Ca3SbN [Pm-3m] by r2SCAN (remark: without LO-TO splitting) => ω_max(Γ) 322 1/cm
lithium magnesium silicide (Li2MgSi) [P-43m, cubic] by r2SCAN (remark: without LO-TO splitting) => ω_max(Γ) 425 1/cm
sodium platinum fluoride (Na2PtF6) [P321, trigonal] by r2SCAN (remark: without LO-TO splitting) => ω_max(Γ) 603 1/cm
calcium iridium germanide (CaIr2Ge2) [I4/mmm, tetragonal] by r2SCAN (remark: without LO-TO splitting) => ω_max(Γ) 279 1/cm
Fe4CoB2P [I4/mcm, tetragonal] by r2SCAN (remark: has imaginary modes; without LO-TO splitting) => ω_max(Γ) 629 1/cm
bismuth zinc oxide (Bi2ZnO4) [P42/mbc, tetragonal] by r2SCAN (remark: has imaginary modes; without LO-TO splitting) => ω_max(Γ) 698 1/cm
Zr(C2O4)(OH)2 [C2/c] by r2SCAN (remark: without LO-TO splitting) => ω_max(Γ) 3548 1/cm
In2S3 [C2/m] by r2SCAN (remark: has imaginary modes; without LO-TO splitting) => ω_max(Γ) 359 1/cm [lab value: In2S3 (beta, I41/amd): highest zone-centre phonon 368 cm⁻¹ (300 K, Raman)]
YCrO3 [C2/c] by r2SCAN+U (remark: has imaginary modes; without LO-TO splitting) => ω_max(Γ) 746 1/cm
intermetallic TiW7 [P4/mmm, tetragonal] by r2SCAN (remark: without LO-TO splitting) => ω_max(Γ) 311 1/cm
lanthanum zinc oxide (La3ZnO) [Imma, orthorhombic] by r2SCAN+rVV10 (remark: without LO-TO splitting) => ω_max(Γ) 346 1/cm
La2AuAs2O [C2/m, monoclinic] by r2SCAN (remark: has imaginary modes; without LO-TO splitting) => ω_max(Γ) 343 1/cm
BaFe2(P2O7)2 [C2/c, monoclinic] by r2SCAN+U (remark: without LO-TO splitting) => ω_max(Γ) 1239 1/cm
RbDyZnTe3 [Cmcm] by r2SCAN+rVV10 (remark: without LO-TO splitting) => ω_max(Γ) 189 1/cm
sodium gallium fluoride (Na3GaF6) [P21/c, monoclinic] by r2SCAN (remark: without LO-TO splitting) => ω_max(Γ) 539 1/cm
lanthanum scandium gallium oxide (La2ScGaO6) [P21/c, monoclinic] by r2SCAN (remark: without LO-TO splitting) => ω_max(Γ) 690 1/cm
hafnium iron ruthenium silicide (HfFeRuSi) [F-43m, cubic] by r2SCAN (remark: without LO-TO splitting) => ω_max(Γ) 272 1/cm
silver bismuth titanium sulfide (Ag3Bi3TiS8) [R-3m, rhombohedral] by r2SCAN (remark: has imaginary modes; without LO-TO splitting) => ω_max(Γ) 282 1/cm
indium tin fluoride (InSnF3) [Cmcm, orthorhombic] by r2SCAN+rVV10 (remark: has imaginary modes; without LO-TO splitting) => ω_max(Γ) 431 1/cm
scandium iridium boride (ScIr3B4) [P63/m, hexagonal] by r2SCAN (remark: without LO-TO splitting) => ω_max(Γ) 1012 1/cm
calcium zinc oxide (Ca2ZnO3) [Immm, orthorhombic] by r2SCAN (remark: has imaginary modes; without LO-TO splitting) => ω_max(Γ) 475 1/cm
Ca5Ge3O11 [P-1, triclinic] by r2SCAN (remark: without LO-TO splitting) => ω_max(Γ) 822 1/cm
strontium cobalt oxide (SrCo4O8) [C2/m, monoclinic] by r2SCAN+U (remark: without LO-TO splitting) => ω_max(Γ) 626 1/cm
Mn3PtO8 [R-3m] by r2SCAN+U+rVV10 (remark: without LO-TO splitting) => ω_max(Γ) 639 1/cm